Calculated properties

With r2SCAN, we obtain for ScMg<sub>3</sub>Pt<sub>4</sub> (space group Pmma) an electrons per atom (filled shells, Sc 3d) of 1.9, a band centre from the Fermi level (filled shells, Sc 3d) of -3.10 eV, an electrons per atom (filled shells, Pt 5d) of 9.3 and a band centre from the Fermi level (filled shells, Pt 5d) of -3.43 eV.
Calculations on Zr11Ni4Au9 (space group Cmmm) with r2SCAN yield a mean Bader charge (Zr) of 1.58 e, a mean Bader charge (Ni) of -1.07 e and a mean Bader charge (Au) of -1.46 e.
Calculations on Ba4MnTa3O12 (space group Im-3m) with r2SCAN+U yield a colour CIELAB (L*) of 39, a colour CIELAB (a*) of 1, a colour CIELAB (b*) of -5 and a colour CIELAB (C*) of 5.
With r2SCAN, we obtain for Ca<sub>4</sub>In<sub>5</sub> (space group P6<sub>3</sub>/mmc) a nearest neighbours (In–In) of 2.92 Å and a nearest neighbours (Ca–In) of 3.11 Å.
With r2SCAN+rVV10, we obtain for CdZnSn<sub>2</sub>Sb<sub>4</sub> (space group I-4) a formation energy of -0.06 eV/atom.
With r2SCAN+U+rVV10, we obtain for KMo<sub>2</sub>Br<sub>11</sub> (space group P-1) a magnetisation of 0.057 T.
Calculations on C10H14CoN4O8 (space group P-1) with r2SCAN+rVV10 yield a site moments (Co) of 2.59 μB.
Calculations on FeNi<sub>3</sub> (space group R-3m) with r2SCAN yield a net magnetic moment of 1.23 μB/atom. When FeNi3 (Pm-3m) is measured, the saturation moment per atom is 1.183 μB (magnetic induction).
Calculations on Ba<sub>2</sub>GdAlTe<sub>5</sub> (space group P-1) with r2SCAN+rVV10 yield a computed least direct gap of 1.72 eV and a computed band gap with spin-orbit coupling of 1.13 eV.
With r2SCAN, we obtain for Y<sub>3</sub>PdCu<sub>3</sub> (space group Imm2) a states at the Fermi level per eV per atom of its element (Y 4d) of 1.09, a states at the Fermi level per eV per atom of its element (Pd 4d) of 0.11 and a states at the Fermi level per eV per atom of its element (Cu 3d) of 0.077.
Calculations on Sc<sub>2</sub>Rh<sub>5</sub>InSi<sub>2</sub> (space group P4/mbm) with r2SCAN yield a states at the Fermi level per eV per atom of its element (Sc 3d) of 0.43, a states at the Fermi level per eV per atom of its element (Rh 4d) of 0.25, a states at the Fermi level per eV per atom of its element (In 5s) of 0.040, a states at the Fermi level per eV per atom of its element (In 5p) of 0.14 and a states at the Fermi level per eV per atom of its element (Si 3p) of 0.13.
With r2SCAN, we obtain for Ca<sub>2</sub>Co<sub>3</sub>Ga<sub>9</sub> (space group C2/c) a formation energy of -0.34 eV/atom.
Calculations on TiPd3Pt4 (space group I4/mmm) with r2SCAN yield a unscreened plasma energy of free electrons of 4.19 eV, a least unscreened plasma energy over polarisations of 2.73 eV, a plasmonic quality −ε1/ε2 at 633 nm of 0.48, a sunlight absorbed by an opaque piece of 29 %, a daylight through a 10 nm film of 15 % and a width of hyperbolic range of 0.00 eV.
With r2SCAN+rVV10, we obtain for RbLaBeSe<sub>3</sub> (space group Cmcm) an electron mass (along a) of 0.46 m_e, an electron mass (along b) of 1.0 m_e and an electron mass (along c) of 1.2 m_e.
Calculations on CeCoO<sub>3</sub> (space group Cmcm) with r2SCAN+U yield a largest spin moment within a sphere of 2.55 μB and a best other order less best altermagnet of -1.1 meV per magnetic atom.
With r2SCAN, we obtain for Ti<sub>2</sub>PdIn (space group P2<sub>1</sub>/m) a states at the Fermi level of 0.54 per eV per atom.
Calculations on WSe2 (space group P-6m2) with r2SCAN+rVV10 shifted to the HSE06 gap yield a refractive index at 589 nm (across c) of 4.68 and a refractive index at 589 nm (along c) of 3.13. In the lab, WSe2 (P63/mmc) shows a refractive index of 3.99 (at 1550 nm, in the basal plane, spectroscopic ellipsometry) and a refractive index of 4.5.
With r2SCAN, we obtain for TiPtGa<sub>2</sub> (space group Cmcm) a unscreened plasma energy of free electrons of 3.85 eV, a least unscreened plasma energy over polarisations of 3.13 eV, a lowest plasmon of 15.53 eV, a sunlight absorbed by an opaque piece of 46 %, a daylight through a 10 nm film of 19 % and a width of hyperbolic range of 0.00 eV.
Calculations on Ba<sub>2</sub>Sn<sub>8</sub>Sb (space group P-1) with r2SCAN yield a field gradient Vzz (Ba) of 3.08 ×10²¹ V/m², a field gradient's asymmetry (Ba) of 0.08, a quadrupole coupling size (Ba) of 17.6 MHz, a highest NQR line (Ba) of 8.80 MHz, a field gradient Vzz (Sb) of -27.1 ×10²¹ V/m² and a field gradient's asymmetry (Sb) of 0.29.
With r2SCAN+rVV10, we obtain for DyAgTe<sub>2</sub> (space group P-42<sub>1</sub>m) a bulk over shear modulus of 2.03, a longitudinal sound speed of 3.26 km/s, a transverse sound speed of 1.78 km/s, a mean sound speed of 1.98 km/s, a Debye temperature of 192 K and a minimum lattice thermal conductivity of 0.40 W/(m K).
With r2SCAN, we obtain for PtBe5 (space group F-43m) a mean electron effective mass of 1.10 m_e.
Calculations on FrTlH (space group R-3m) with r2SCAN+rVV10 yield an absorption of a small sphere in water (400 to 700 nm) of 26 μm²/μm³ and an absorption of a small sphere in water (700 to 1350 nm) of 5.8 μm²/μm³.
With r2SCAN, we obtain for Sc2CoNi2 (space group Immm) a resistivity times mean free path along worst axis of 40.8 ×10⁻¹⁶ Ω m².
Calculations on CaMn<sub>2</sub>Si<sub>4</sub>O<sub>12</sub> (space group P1) with HSE06 yield a computed least direct gap of 2.62 eV.